| formula | space group | functional | mean atomic volume [Å³/atom] | experimental value |
|---|---|---|---|---|
| TiNiAl2 | P4/mmm | r²SCAN | 14.0 | - |
| RhO(PO4) | C2/c | r²SCAN | 11.8 | - |
| Ba3Zn2Ge3 | Cmcm, no. 63 | r²SCAN | 27.3 | - |
| CaSi | Pnma | r²SCAN | 23.7 | CaSi (Cmcm): volume = 24.22 Å³/atom (diffraction) |